Computed values

formula & space group & measured & functional & V/N [Å³/atom] \\
\hline
calcium fluoride & P4$_{2}$/mnm, #136 & CaF2 (Fm-3m): volume 13.59 Å³/atom (298 K, diffraction) & SevenNet-l3i5+D3(BJ) (machine-learned potential) & 16.0 \\